Simulation summary

compound	symmetry	case	functional	result	measured
B20 CoSi	P213	-	GFN1-xTB (tight binding)	G_VRH 74.06 GPa; Young's modulus (Voigt–Reuss–Hill average) 197.2 GPa; elastic stiffness coefficient c11 316.3 GPa; elastic stiffness coefficient c12 134.2 GPa; elastic stiffness coefficient c44 64.49 GPa; isotropic Poisson ratio (VRH) 0.331	C11 345.3 GPa (single crystal, 300 K), C12 133.2 GPa (single crystal, 6.5 K, sound velocities), C44 118.5 GPa (single crystal, 6.5 K, sound velocities)
tetragonal PbSrSn2O6	P4/mmm	-	LDA	G_VRH 96.35 GPa; Young's modulus (Voigt–Reuss–Hill average) 244.3 GPa; elastic stiffness coefficient c11 329.2 GPa; elastic stiffness coefficient c12 98.34 GPa; elastic stiffness coefficient c13 98.05 GPa	-
La2RuAlO6	P4/mmm	-	PET-OMat-S (machine-learned potential)	G_VRH 59.52 GPa; Young's modulus (Voigt–Reuss–Hill average) 161.3 GPa; elastic stiffness coefficient c11 314.5 GPa; elastic stiffness coefficient c12 157.8 GPa; elastic stiffness coefficient c13 91.25 GPa; elastic stiffness coefficient c33 361.1 GPa	-
B1 ZnO	-	-	r2SCAN	G_VRH 70.67 GPa; Young's modulus (Voigt–Reuss–Hill average) 188.4 GPa; elastic stiffness coefficient c12 154.8 GPa; elastic stiffness coefficient c44 90.12 GPa; transverse acoustic velocity vT in polycrystalline form 3.200 km/s	ZnO (P63mc): shear modulus 45.6 GPa (polycrystal, 298 K), Young's modulus 123 GPa; ZnO (ZnO structure, P63mc): transverse speed of sound 2.8 km/s (polycrystal)
trigonal TiMo2SiC4	P3m1	ordering with P3m1 symmetry, 30% of pairs unlike	SevenNet-l3i5 (machine-learned potential)	G_VRH 28.37 GPa; Young's modulus (Voigt–Reuss–Hill average) 81.05 GPa; elastic stiffness coefficient c11 254.0 GPa; elastic stiffness coefficient c12 155.1 GPa; elastic stiffness coefficient c13 152.2 GPa; elastic stiffness coefficient c33 270.1 GPa	-
rhombohedral CoSnSb2	R3m	-	PET-OMat-S (machine-learned potential)	G_VRH 5.63 GPa; Young's modulus (Voigt–Reuss–Hill average) 16.27 GPa; elastic stiffness coefficient c11 66.80 GPa; elastic stiffness coefficient c12 48.28 GPa; elastic stiffness coefficient c13 36.68 GPa; elastic stiffness coefficient c33 61.71 GPa	-
trigonal ZnGeN2	P3m1	-	CHGNet 0.3.0 (machine-learned potential)	G_VRH 41.35 GPa; Young's modulus (Voigt–Reuss–Hill average) 110.8 GPa; elastic stiffness coefficient c11 185.3 GPa; elastic stiffness coefficient c12 76.22 GPa; elastic stiffness coefficient c13 74.34 GPa; elastic stiffness coefficient c33 218.1 GPa	-
WZ InP	-	-	GFN1-xTB (tight binding)	G_VRH 25.52 GPa; Young's modulus (Voigt–Reuss–Hill average) 68.03 GPa; elastic stiffness coefficient c11 103.5 GPa; elastic stiffness coefficient c12 52.02 GPa; elastic stiffness coefficient c13 43.26 GPa; elastic stiffness coefficient c33 126.8 GPa	InP (F-43m): shear modulus 34.3 GPa (isotropic average of measured elastic constants), Young's modulus 86 GPa
monoclinic Na6LiCuS4	C2/m	-	PET-MAD-S 1.6 (machine-learned potential)	G_VRH 15.67 GPa; Young's modulus (Voigt–Reuss–Hill average) 39.94 GPa	-
monoclinic CoPtNi2	P2/m	-	SevenNet-0 (machine-learned potential)	G_VRH 68.37 GPa; Young's modulus (Voigt–Reuss–Hill average) 187.3 GPa; isotropic Poisson ratio (VRH) 0.370; aggregate compressional wave velocity VP 5.128 km/s; transverse acoustic velocity vT in polycrystalline form 2.331 km/s; elastic Debye temperature θD 339.4 K	-
cubic Cu2Se	Fm-3m	-	LDA	G_VRH 2.29 GPa; Young's modulus (Voigt–Reuss–Hill average) 6.83 GPa; elastic stiffness coefficient c11 110.8 GPa; elastic stiffness coefficient c12 109.3 GPa; elastic stiffness coefficient c44 4.56 GPa; isotropic Poisson ratio (VRH) 0.490	-
monoclinic ordered PbS0.5Se0.5	C2/m	-	PET-MAD-S 1.6 (machine-learned potential)	G_VRH 24.74 GPa; Young's modulus (Voigt–Reuss–Hill average) 64.06 GPa; isotropic Poisson ratio (VRH) 0.294; aggregate compressional wave velocity VP 3.309 km/s; transverse acoustic velocity vT in polycrystalline form 1.786 km/s; elastic Debye temperature θD 195.2 K	-